Computed values

PbSb2O6-type O6Sb2Sr by PBEsol → cell volume per atom 15 A^3/atom [experiment: volume = 14.35 Å³/atom (294 K, diffraction)]
rock-salt HRb by PBEsol → mean high-frequency relative permittivity 2.956
GeN8Si5 (Pm) by GFN1-xTB (tight binding) → computed bandgap 3.9 eV
GeNi2Pt2Si3 (Pm), -1.6% axial strain in the [010] direction by PBE → unit-cell parameter a 5.476 Å, lattice constant b 3.484 Å, unit-cell edge length c 5.964 Å, density ρ 9.696 g/cm3, mean nearest-neighbour distance 2.378 Å, smallest first-neighbour distance of silicon 2.355 Å
ReS4Tl (I41/amd) by PBE → ΔEf -0.2 eV per atom
InN2Sc (P3m1) by PBEsol → ΔEf -0.9 eV per atom
cubic K3Bi (Fm-3m) by MS2 → computed Eg (direct) 0.542 eV
HfN5Nb2Ta2 (R3m) by PBEsol (remark: doubtful: it includes the strain energy of another functional's geometry) → ΔEf -1.3 eV per atom
zinc-blende BiGa (F-43m) by PBE → unit-cell parameter a 6.455 Å, density ρ 6.883 g/cm3, mean nearest-neighbour distance 2.795 Å
HfZrSi2O8 (I-4m2), -4.5% biaxial strain in the (110) plane, other dimensions held by PBEsol (remark: doubtful) → strain energy 82.60 meV atom⁻¹
O5Ta2 (P-1) by PBEsol → density ρ 7.570 g/cm3, mean nearest-neighbour distance 1.919 Å, unit-cell parameter a 3.848 Å, lattice constant b 3.876 Å, unit-cell edge length c 6.778 Å, first-shell ⟨d⟩ at the Ta site 1.948 Å [experiment: O5Ta2 (phase not stated): density = 8.24 g/cm³]
C2SiZr (P63mc) by AM05 → ΔEf 0.0 eV per atom
Ba2HfNbO6 (P4/mmm) by PBE → electronic DOS in a window of about ±0.2 eV centered on the Fermi energy 0.255 states/eV per atom
K5NaTe3 (P-62m), at the lattice parameters of K5NaSe3 by r2SCAN+D3(BJ) → computed bandgap 1.8 eV
β-NaFeO2-type GeN2Zn, (001)-plane biaxial strain: -1.5% by HSE06@PBE → computed bandgap 3.2 eV [experiment: unstrained GeN2Zn (Pna21): band gap = 3.2 eV]
GeTi2O6 (C222) by MACE-MPA-0+D3(BJ) (machine-learned potential) → cell volume per atom 19 A^3/atom
As2MgO8Si (Amm2), -2% axial strain in the [010] direction by r2SCAN → longest Si bond length in the first coordination shell 1.883 Å, mean transverse strain ε_trans 0.492 %
rhombohedral perovskite AlBiO3 by r2SCAN → cell volume per atom 11 A^3/atom
Al3CuIn2O8 (Cm) by PBE → ΔEf -2.1 eV per atom
V6OsGe (Pm-3), -1.5% uniaxial strain along [110] by MACE-MPA-0 (machine-learned potential) → strain energy 2.227 meV atom⁻¹, uniaxial stress σ (positive in tension) -3.596 GPa
B3Ir5Ni2Rh5 (Pmma) by PBE → unit-cell parameter a 11.67 Å, lattice constant b 2.743 Å, unit-cell edge length c 11.49 Å
Cu5Mo (R-3c), (0001)-plane biaxial strain: -1.5% by LDA → electronic DOS in a window of about ±0.4 eV centered on the Fermi energy 0.740 states/eV per atom, strain energy 6.368 meV atom⁻¹, average in-plane stress (tensile positive) -5.868 GPa
zinc-blende GaP (F-43m), on the lattice of AlP by PBE0 → computed bandgap 3.0 eV [experiment: unstrained GaP (F-43m): band gap = 2.24 eV (300 K)]
calcite-type CCoO3 by MACE-MPA-0 (machine-learned potential) (remark: without LO-TO splitting) → highest Γ-point phonon frequency 1125 1/cm
AuNa3O (Pm-3m) by PBE (remark: doubtful; without LO-TO splitting) → highest Γ-point phonon frequency 450 1/cm
GeO8Si3 (Pmmm), (001)-plane biaxial strain: +0.8% by PET-OMAD-S+D3(BJ) (machine-learned potential) → strain energy 2.455 meV atom⁻¹, average in-plane stress (tensile positive) 6.051 GPa
Ag2AuCu2In7 (P2) by LAK (remark: doubtful: it includes the strain energy of another functional's geometry) → ΔEf 0.0 eV per atom
CdS2SeZn2 (Imm2), at the lattice parameters of MgZn2S2Se by GLLB-SC → reciprocal of the direction-averaged inverse hole effective mass 0.421 m_e
BN (P-6m2) by optB88-vdW → cell volume per atom 9 A^3/atom [experiment: BN (F-43m): volume = 5.91 Å³/atom (diffraction)]
cubic AlAs, -2.4% axial strain in the [001] direction by PBE (remark: without LO-TO splitting) → highest Γ-point phonon frequency 350 1/cm [experiment: unstrained AlAs (zinc blende, F-43m): highest zone-centre phonon = 363 cm⁻¹ (Raman)]
CoNi3GeSi3 (Pm), at 1.5 GPa by PW91 → electronic DOS in a window of about ±0.2 eV centered on the Fermi energy 0.272 states/eV per atom
PbHgSSe (P4/mmm), on the lattice of PbCdSSe by r2SCAN → electronic DOS in a window of about ±0.2 eV centered on the Fermi energy 0.232 states/eV per atom, ⟨vF⟩ 6.643 10⁵ m/s